DFT results

We ran rev-vdW-DF2 on ScBr₂ (Fm3̄m) and found that its V/N is 25.7 A^3/atom.
When 1T-chromium diselenide (-0.75% (0001) biaxial strain) is calculated with rev-vdW-DF2, the out-of-plane strain normal to (0001) is 0.752 %.
We ran rVV10 on γ-gallium(II) selenide (-0.75% (0001) biaxial strain) and found that its V/N is 25.4 A^3/atom. Experimentally, unstrained GaSe (P63/mmc) has a volume of 24.24 Å³/atom (diffraction).
When AlB₂N₃ (Cmcm) is calculated with r²SCAN+rVV10, the calculated lowest direct bandgap is 3.804 eV.
We ran WC on wurtzite cadmium telluride (+1.6% (0001) biaxial strain) and found that its min. optical phonon freq. at Γ (imag. as negative) is 24.17 cm⁻¹.
We ran PET-MAD-S 1.6+D3(BJ) (machine-learned potential) on ordered YSc₀.₅In₀.₅N₂ (I4̄m2) and found that its min. optical phonon freq. at Γ (imag. as negative) is 115.6 cm⁻¹.
When ordered Si₀.₅Ge₀.₃Sn₀.₂ (R3m) (+1.2% uniaxial deformation along [0001]) is calculated with r2SCAN, the V/N is 23.8 A^3/atom.
When BaO (P4/nmm) is calculated with PBE+D3(BJ), the V/N is 20.3 A^3/atom.
When ordered Ga₀.₅Al₀.₅As₀.₅Sb₀.₅ (P3m1) (at the lattice parameters of GaAlPSb) is calculated with PBE, the B0 is 71 GPa.
We ran PET-MAD-S 1.6+D3(BJ) (machine-learned potential) on Bi3SbTe6 (R3m) (-1.5% biaxial strain in the (0001) plane) and found that its E_strained − E_unstrained is 2.653 meV/atom and its average in-plane normal stress (+ tensile, − compressive) is -0.849 GPa.
We ran PBE on SrPbZr₂O₆ (Pmm2) (+1.6% biaxial strain parallel to (010), zero out-of-plane strain) (remark: doubtful) and found that its hole eff. mass (directional harmonic avg.) is 1.954 m0.
We ran PBEsol on ordered Na₀.₅Li₀.₅S (P6₃/mmc) (-1.5% (0001) biaxial strain) and found that its hole eff. mass (directional harmonic avg.) is 0.680 m0, its E_strained − E_unstrained is 2.276 meV/atom and its average in-plane normal stress (+ tensile, − compressive) is -1.208 GPa.
When PtCu₂ (Immm) is calculated with PBEsol, the calculated electronic band gap is 0.00 eV.
We ran Tersoff (force field) on GeSi7 (Pmm2) (+1.5% shear strain between [100] and [010]) (remark: without LO-TO splitting) and found that its highest Γ-point phonon frequency is 532 cm⁻¹.
When ordered Zn₂Sn₀.₅Si₀.₅O₄ (I4̄) (-1.5% (110) biaxial strain) is calculated with r2SCAN, the V/N is 12.2 A^3/atom.
When ordered Sc₀.₈In₀.₂N (Immm) (+2.4% uniaxial deformation along [001]) is calculated with PET-MAD-S 1.6 (machine-learned potential), the V/N is 11.7 A^3/atom.
When ordered GaP₀.₅As₀.₅ (P3m1) is calculated with PBEsol, the calculated lowest direct bandgap is 0.833 eV. When GaP0.5As0.5 (alloy, F-43m) is measured, the smallest direct gap is 2.04 eV (polycrystal, 1e+17 carriers per cm³, 300 K, electroreflectance).
When Ag3Ga (Pm-3m) is calculated with LDA, the V/N is 15.8 A^3/atom.
We ran MS2 on rock-salt PbSe (Fm-3m) (remark: without LO-TO splitting) and found that its highest Γ-point phonon frequency is 55 cm⁻¹. Experimentally, it has a zone-centre TO phonon of 44 cm⁻¹ (NaCl type, 77 K).
When dimolybdenum nitride (I4₁/amd) (+1.2% (001) biaxial strain) is calculated with PBEsol, the out-of-plane strain normal to (001) is -1.255 %.
When Pb₂SeSO₆ (Pm) (+2% biaxial strain parallel to (010), zero out-of-plane strain) is calculated with PBEsol, the E_strained − E_unstrained is 4.115 meV/atom and the average in-plane normal stress (+ tensile, − compressive) is 2.138 GPa.
When TiCo₂Ta (P4/mmm) (applied [001]–[110] shear of +1.2%) is calculated with PBE, the density of electronic states g(E) within roughly 0.4 eV on either side of the Fermi level is 0.861 states/eV per atom and the highest spin moment of any atom is 0.974 μ_B.
We ran PBEsol on Al2PAs (Cm) and found that its V/N is 21.7 A^3/atom.
We ran r2SCAN on PtNi₃Ge₂Si₂ (Pm) (-0.75% (001) biaxial strain) and found that its density of electronic states g(E) within roughly 0.2 eV on either side of the Fermi level is 0.296 states/eV per atom.